Simulation summary

[PET-OMAD-S (machine-learned potential)] Cu3Zn2 [No. 166], (0001) plane strained biaxially by +3%: atomic volume = 12.7 Å^3/atom
[SevenNet-l3i5 (machine-learned potential)] GaZnInO4 [No. 160], pressure: 7.5 GPa: atomic volume = 11.6 Å^3/atom
[GFN1-xTB (tight binding)] Co3PtSi4 [No. 146]: G_Hill = 50.47 GPa, E_VRH = 135.9 GPa, C11 = 223.7 GPa, C12 = 124.8 GPa, C13 = 111.4 GPa, C33 = 188.4 GPa
[rev-vdW-DF2] SnZnS2 [No. 6]: atomic volume = 24.8 Å^3/atom
[PBEsol] Ta2Mo3Co3 [No. 38], pressure: 9 GPa: atomic volume = 13.6 Å^3/atom
[PBE] SmMo2Fe10 [Immm]: cell length a = 4.717 Å, unit cell dimension b = 8.562 Å, lattice parameter c = 8.626 Å
[PBEsol] SnGe3Si2N8 [No. 6], (001) plane strained biaxially by +3%, remaining dimensions unchanged (remark: doubtful): direction-averaged hole mass m_h (harmonic mean) = 1.395 m_0
[PBEsol] ordered Sn0.5Ge0.5O2 [No. 109], (001) plane strained biaxially by +3%, remaining dimensions unchanged: electron effective mass m* = 0.17 m_0
[r2SCAN] Cs2AuLuI6 [No. 123]: atomic volume = 44.8 Å^3/atom
[PET-MAD-S 1.6 (machine-learned potential)] zinc blende ZnS [No. 216], -2% [111] uniaxial strain: atomic volume = 19.4 Å^3/atom; vs expt.: unstrained ZnS (F-43m): volume 20.51 Å³/atom (diffraction)
[r2SCAN] Mn2Ta2O7 [No. 227], FM spin arrangement (remark: doubtful: it includes the strain energy of another functional's geometry): formation energy per atom = -2.65 eV/atom
[PBE+D3] ordered Sn0.5Ge0.5N [No. 46], (001) plane strained biaxially by +0.5%: direction-averaged hole mass m_h (harmonic mean) = 0.629 m_0
[GFN1-xTB (tight binding)] ordered WSe1.75Te0.25 [No. 156], (0001) plane strained biaxially by -3.6%, remaining dimensions unchanged (remark: without LO-TO splitting): top zone-centre optical mode = 324 cm^-1
[PET-OMat-S (machine-learned potential)] Zr2Nb3C2N3 [No. 160], (11-20) plane strained biaxially by +2%, remaining dimensions unchanged: elastic strain energy = 16.53 meV/atom, average in-plane normal stress (+ tensile, − compressive) = 10.79 GPa
[MACE-MPA-0 (machine-learned potential)] PdNiAu2Sn4 [P-3m1], -1.2% biaxial strain in the (0001) plane: atomic volume = 21.0 Å^3/atom
[SevenNet-0 (machine-learned potential)] Cu2FeSiTe4 [No. 42]: atomic volume = 26.9 Å^3/atom
[PBEsol] SnO2 [No. 180]: electron effective mass m* = 0.40 m_0; vs expt.: SnO2 (P42/mnm): electron mass 0.3 m_e (density-of-states)
[LDA] ZnSnO3 [No. 155] (remark: doubtful: it includes the strain energy of another functional's geometry): formation energy per atom = -1.81 eV/atom
[MACE-MPA-0 (machine-learned potential)] La2NiSiO6 [No. 123] (remark: not the ground state): G_Hill = 107.6 GPa, E_VRH = 271.2 GPa, C11 = 317.9 GPa, C12 = 115.5 GPa, C13 = 126.3 GPa, C33 = 321.0 GPa
[r2SCAN] ordered PtSn0.5Si0.5 [No. 31], (001) plane strained biaxially by -2%: longest center-to-vertex distance in the Pt coordination polyhedron = 2.992 Å, out-of-plane strain normal to (001) = 2.019 %
[PBEsol] Ga6Al2P7As [No. 156]: atomic volume = 20.5 Å^3/atom
[PBE] BaSrHf2O6 [No. 123], cell parameters taken from BaSrTi2O6: C33 = 601.5 GPa, C44 = 93.89 GPa, Poisson's ratio ν_H in the Hill approximation = 0.296, longitudinal wave speed c_L in a polycrystal = 7.307 km/s, S-wave velocity of the polycrystalline material = 3.932 km/s, elastic-constant Debye temperature T_D = 560.6 K
[PBE] Al [Fm-3m], -1.2% biaxial strain in the (110) plane: theoretical VBM–CBM gap = 0.00 eV; vs expt.: unstrained Al (Fm-3m): band gap 0 eV (a metal, no gap)
[PBE] Nb3VC3Si [No. 156]: formation energy per atom = -0.57 eV/atom